Computed values

According to PBE, a substitutional phosphorus impurity at the silicon site in rhombohedral SiC (space group R3m, no. 160) (-1% (111) epitaxial strain, dopant fraction 1/16) has a length of lattice vector a of 3.065 Å, a c-axis length of 7.590 Å, a mean dopant–neighbour distance over the 4 closest atoms of 1.821 Å and an atomic volume change ΔΩ/Ω0 of -0.144 %.

According to PBE, a substitutional tin impurity at the boron site (4-fold site) in rhombohedral InB₂P₃ (space group R3, no. 146) (12.5% Sn doping) has a length of lattice vector a of 6.233 Å, a c-axis length of 18.65 Å, a mean dopant–neighbour distance over the 4 closest atoms of 2.586 Å and an atomic volume change ΔΩ/Ω0 of 7.777 %.

At the r2SCAN level, a substitutional hafnium impurity at the yttrium site in tetragonal YInGa₂N₄ (space group I4̄, no. 82) (1 out of 4) shows a length of lattice vector a of 4.865 Å, a c-axis length of 9.381 Å, a mean dopant–neighbour distance over the 4 closest atoms of 2.078 Å and an atomic volume change ΔΩ/Ω0 of -0.218 %.

At the PBE level, orthorhombic Li₄TiO₄ (space group Cmcm, no. 63) shows a length of lattice vector a of 7.965 Å, a unit cell dimension b of 7.448 Å and a c-axis length of 6.173 Å.

At the r2SCAN+D3(BJ) level, rhombohedral PbSnI₆ (space group R3, no. 146) shows a length of lattice vector a of 7.629 Å, a c-axis length of 20.14 Å, a ρ of 5.335 g/cm^3, a mean nearest-neighbor separation of 2.931 Å and a mean interlayer distance of 6.713 Å.

At the PBE level, orthorhombic AuCuSn₂ (space group Pnnm, no. 58) shows a length of lattice vector a of 5.322 Å, a unit cell dimension b of 7.405 Å, a c-axis length of 4.378 Å, a ρ of 9.586 g/cm^3, a mean nearest-neighbor separation of 2.717 Å and a shortest interatomic distance d_min of 2.661 Å.

According to PBE, rhombohedral Cu₄SnAs₁₀ (space group R3m, no. 160) has a length of lattice vector a of 7.917 Å and a c-axis length of 19.26 Å.

According to PBEsol, a substitutional tin impurity at the arsenic site (next to 3 Ga and 1 In) in monoclinic InGa₂Al₂As₅ (space group Cm, no. 8) (1 out of 15) has a length of lattice vector a of 7.069 Å, a unit cell dimension b of 4.085 Å, a c-axis length of 16.92 Å, a mean dopant–neighbour distance over the 4 closest atoms of 2.624 Å and an atomic volume change ΔΩ/Ω0 of 1.500 %.

At the LDA level, a substitutional nitrogen impurity at the oxygen site (next to 2 Nb) in orthorhombic SrTaNb₂O₆ (space group Amm2, no. 38) (1 out of 18) shows a length of lattice vector a of 2.906 Å, a unit cell dimension b of 11.59 Å, a c-axis length of 7.288 Å, a mean dopant–neighbour distance over the 2 closest atoms of 1.951 Å and an atomic volume change ΔΩ/Ω0 of 0.296 %.

According to r2SCAN, a substitutional scandium impurity at the strontium site in tetragonal SrAu₂O₄ (space group I4₁/a, no. 88) (1 out of 4) has a length of lattice vector a of 6.088 Å, a c-axis length of 10.17 Å, a mean dopant–neighbour distance over the 8 closest atoms of 2.349 Å and an atomic volume change ΔΩ/Ω0 of -4.597 %.

At the PBE level, hexagonal K₃P (space group P6₃/mmc, no. 194) shows a length of lattice vector a of 5.736 Å, a c-axis length of 10.14 Å, a ρ of 1.705 g/cm^3, a mean nearest-neighbor separation of 3.320 Å and a shortest interatomic distance d_min of 3.312 Å. Measurements on it find a = 5.691, c = 10.05 Å (powder, X-ray diffraction).

At the r2SCAN level, calcite CaCO₃ (space group R3̄c, no. 167) shows a length of lattice vector a of 5.021 Å and a c-axis length of 16.96 Å. In the lab, it shows a = 4.99, c = 17.1 Å (calcite).

At the PBE level, hexagonal RbF (space group P6₃/mmc, no. 194) shows a length of lattice vector a of 4.807 Å and a c-axis length of 5.700 Å.

According to PBE, tetragonal VNbMo₂O₁₀ (space group P4mm, no. 99) has a length of lattice vector a of 6.815 Å and a c-axis length of 4.428 Å.

According to PBEsol, a substitutional germanium impurity at the aluminum site in wurtzite AlN (+2.4% (0001) epitaxial strain, dopant fraction 1/36) has a length of lattice vector a of 3.189 Å, a c-axis length of 4.927 Å, a mean dopant–neighbour distance over the 4 closest atoms of 2.025 Å and an atomic volume change ΔΩ/Ω0 of 0.436 %.

At the PBEsol level, monoclinic Al₆P₃As₂Sb (space group C2, no. 5) shows a length of lattice vector a of 12.64 Å, a unit cell dimension b of 5.651 Å, a c-axis length of 8.000 Å, a ρ of 3.224 g/cm^3, a mean nearest-neighbor separation of 2.421 Å and a lattice parameter β (conventional cell) of 108.5 deg.

At the PBEsol level, trigonal HgMgS₂ (space group P3m1, no. 156) shows a length of lattice vector a of 4.099 Å and a c-axis length of 6.599 Å.

According to PBEsol, Bi substituting for Pb in PbSnSeTe (space group R3m) (25% Bi) has a length of lattice vector a of 4.398 Å, a c-axis length of 21.25 Å, a mean dopant–neighbour distance over the 6 closest atoms of 3.107 Å and an atomic volume change ΔΩ/Ω0 of -0.110 %.

At the PBE level, a substitutional silver impurity at the magnesium site in tetragonal MgRuSn₄ (space group I4/mcm, no. 140) (1 out of 4) shows a length of lattice vector a of 6.828 Å, a c-axis length of 11.40 Å, a mean dopant–neighbour distance over the 10 closest atoms of 2.992 Å and an atomic volume change ΔΩ/Ω0 of -0.439 %.

At the PBEsol level, a (010)-cut slab of BaSr (~13 Å thick ({110} of the parent cubic lattice)) shows a length of lattice vector a of 4.792 Å, a unit cell dimension b of 6.744 Å, a mean nearest-neighbor separation of 4.080 Å and a vertical distance between the top and bottom atoms of 10.12 Å.

According to r2SCAN, Ga substituting for Hg in Pt3Hg (space group Pm-3m) (1 in 8) has a length of lattice vector a of 4.024 Å, a mean dopant–neighbour distance over the 12 closest atoms of 2.779 Å and an atomic volume change ΔΩ/Ω0 of -1.049 %.

According to PBEsol, L10 IrV has a length of lattice vector a of 2.720 Å, a c-axis length of 3.639 Å, a ρ of 14.99 g/cm^3, a mean nearest-neighbor separation of 2.648 Å and a shortest interatomic distance d_min of 2.648 Å. Experimentally, it has a = 2.74, c = 3.68 Å (tetragonally distorted CsCl type).

At the PBEsol level, Ir₂Pb₂O₇ pyrochlore shows a length of lattice vector a of 10.27 Å.

According to PBE+D3(BJ), I substituting for Te in MoSTe (space group P-3m1) (under -0.8% of biaxial strain in the (0001) plane (on the ordered crystal's own axes), 25% I) has a length of lattice vector a of 3.292 Å, a c-axis length of 13.10 Å, a mean dopant–neighbour distance over the 3 closest atoms of 2.850 Å and an atomic volume change ΔΩ/Ω0 of 1.169 %.

At the r2SCAN level, a substitutional lanthanum impurity at the yttrium site (10-fold site) in tetragonal Y₅Ir₃ (space group P4/ncc, no. 130) (1 out of 20) shows a length of lattice vector a of 10.91 Å, a c-axis length of 6.409 Å, a mean dopant–neighbour distance over the 10 closest atoms of 3.172 Å and an atomic volume change ΔΩ/Ω0 of 0.694 %.

According to r2SCAN, monoclinic Pb₄SnS₂Se₃ (space group C2/m, no. 12) has a length of lattice vector a of 7.428 Å, a unit cell dimension b of 4.289 Å and a c-axis length of 17.68 Å.

At the PBE level, trigonal Ga₂AsSb (space group P3m1, no. 156) shows a length of lattice vector a of 4.227 Å, a c-axis length of 6.966 Å, a ρ of 5.179 g/cm^3, a mean nearest-neighbor separation of 2.553 Å and a shortest interatomic distance d_min of 2.509 Å.

According to PBE+D3(BJ), SnSSe (space group C2/m) has a length of lattice vector a of 13.48 Å, a unit cell dimension b of 3.757 Å, a c-axis length of 6.489 Å and a lattice parameter β (conventional cell) of 117.9 deg.

According to PBE+D3(BJ), hexagonal TaMoS₂Se₂ (space group P6̄m2, no. 187) has a length of lattice vector a of 3.290 Å and a c-axis length of 12.29 Å.

At the PBEsol level, Cl substituting for O (2-fold site) in Au2O3 (space group Fdd2) (1 in 18) shows a length of lattice vector a of 10.49 Å, a unit cell dimension b of 12.88 Å, a c-axis length of 4.022 Å, a mean dopant–neighbour distance over the 2 closest atoms of 2.300 Å and an atomic volume change ΔΩ/Ω0 of 3.232 %.

At the r2SCAN level, rhombohedral Ti₇C₃N₄ (space group R3m, no. 160) shows a length of lattice vector a of 3.020 Å and a c-axis length of 51.88 Å.

At the PBE level, a (001) film of In (about 12 Å thick) shows a length of lattice vector a of 3.810 Å, a mean nearest-neighbor separation of 3.256 Å and a vertical distance between the top and bottom atoms of 9.193 Å.